Calculated properties

With PW91, we obtain for a thin film exposing the (0001) face of Re3Ni (about 9 Å thick, with Pt for the outermost Ni) a D(E) averaged from about 0.2 eV below to about 0.2 eV above EF of 0.623 states/eV per atom.

Calculations on a thin film exposing the (110) face of ScAg (about 10 Å thick) with r2SCAN+rVV10 yield a D(E) averaged from about 0.2 eV below to about 0.2 eV above EF of 0.954 states/eV per atom.

With DFT-PBE, we obtain for C40 TaSi2 [P6222] a D(E) averaged from about 0.2 eV below to about 0.2 eV above EF of 0.365 states/eV per atom.

With DFT (LDA), we obtain for Si2CGe(11-20) [P3m1] (3.4 Å film) a D(E) averaged from about 0.2 eV below to about 0.2 eV above EF of 0.103 states/eV per atom.

With DFT-PBEsol, we obtain for a (100) film of RhCo (about 8 Å thick ({0001} on the underlying hexagonal axes), with Ni for the outermost Co) a D(E) averaged from about 0.2 eV below to about 0.2 eV above EF of 1.530 states/eV per atom, a spin polarisation near the Fermi level of -10.71 % and a largest local spin magnetic moment μ_spin of 1.889 μB.

Calculations on HfZrWN3(010) [Imm2] (4.5 Å film) with DFT (LDA) yield a D(E) averaged from about 0.2 eV below to about 0.2 eV above EF of 0.306 states/eV per atom.

Calculations on NiFe [R-3m] with WC yield a D(E) averaged from about 0.2 eV below to about 0.2 eV above EF of 0.922 states/eV per atom, an average electron speed at the Fermi level of 3.488 10⁵ m/s, a spin polarisation near the Fermi level of -42.75 % and a largest local spin magnetic moment μ_spin of 2.420 μB. Experimentally, NiFe (alloy, Fm-3m) has an ordered moment of 2.6 μB (for Fe, neutron diffuse scattering).

Calculations on the (11-20) surface of MoRu [P-6m2] (8.2 Å film) with DFT (LDA) yield a D(E) averaged from about 0.2 eV below to about 0.2 eV above EF of 0.986 states/eV per atom.

Calculations on the (10-10) surface of C14 Be2Fe [P63/mmc] (7.2 Å film) with DFT-PBEsol yield a D(E) averaged from about 0.2 eV below to about 0.2 eV above EF of 0.463 states/eV per atom, a spin polarisation near the Fermi level of -14.60 % and a largest local spin magnetic moment μ_spin of 2.322 μB.

With DFT-PBEsol, we obtain for TaN(10-10) [P6_3/mmc] (10.0 Å film) a D(E) averaged from about 0.2 eV below to about 0.2 eV above EF of 0.372 states/eV per atom.

Calculations on a thin film exposing the (100) face of Fe4Ni (about 12 Å thick ({211} on the underlying cubic axes)) with DFT-PBEsol yield a D(E) averaged from about 0.2 eV below to about 0.2 eV above EF of 1.126 states/eV per atom, a spin polarisation near the Fermi level of -41.15 % and a largest local spin magnetic moment μ_spin of 2.736 μB.

Calculations on TiAs(11-20) [P6_3/mmc] (3.6 Å film) with r2SCAN+rVV10 yield a D(E) averaged from about 0.2 eV below to about 0.2 eV above EF of 0.656 states/eV per atom.

With DFT (LDA), we obtain for the (100) surface of Ni3Sn2 [Pnma] (14.1 Å film) a D(E) averaged from about 0.2 eV below to about 0.2 eV above EF of 0.715 states/eV per atom.

Calculations on Ti4CN3(110) [P4/mmm] (4.3 Å film) with DFT (LDA) yield a D(E) averaged from about 0.2 eV below to about 0.2 eV above EF of 0.467 states/eV per atom.

Calculations on AlB2 [P6/mmm] with DFT-PBE yield a D(E) averaged from about 0.2 eV below to about 0.2 eV above EF of 0.124 states/eV per atom.

With PW91, we obtain for AuAg3 [P6_3/mmc] a D(E) averaged from about 0.2 eV below to about 0.2 eV above EF of 0.294 states/eV per atom.

Calculations on the (001) surface of Pd [Fm-3m] (13.7 Å film) with DFT-r2SCAN yield a D(E) averaged from about 0.2 eV below to about 0.2 eV above EF of 2.029 states/eV per atom.

Calculations on bcc Fe(001) (5.7 Å film) with DFT-PBE yield a D(E) averaged from about 0.2 eV below to about 0.2 eV above EF of 1.384 states/eV per atom, a spin polarisation near the Fermi level of -66.09 % and a largest local spin magnetic moment μ_spin of 2.927 μB.

With DFT-PBE, we obtain for MnP-type PdSi(001) [Pnma] (9.1 Å film) a D(E) averaged from about 0.2 eV below to about 0.2 eV above EF of 0.444 states/eV per atom.

Calculations on HfZrN(100) [Pmn2_1] (8.2 Å film) with DFT-PBE yield a D(E) averaged from about 0.2 eV below to about 0.2 eV above EF of 0.818 states/eV per atom.

Calculations on AgAl(11-20) [P-6m2] (5.8 Å film) with WC (remark: doubtful) yield a D(E) averaged from about 0.2 eV below to about 0.2 eV above EF of 0.318 states/eV per atom.

Calculations on SiTiN2(11-20) [R-3m] (8.3 Å film) with DFT-PBEsol yield a D(E) averaged from about 0.2 eV below to about 0.2 eV above EF of 0.394 states/eV per atom.

Calculations on a thin film exposing the (001) face of TaC (about 9 Å thick) with DFT-PBEsol yield a D(E) averaged from about 0.2 eV below to about 0.2 eV above EF of 0.315 states/eV per atom.

With DFT (LDA), we obtain for face-centered cubic Ag(001) (10.4 Å film) a D(E) averaged from about 0.2 eV below to about 0.2 eV above EF of 0.263 states/eV per atom.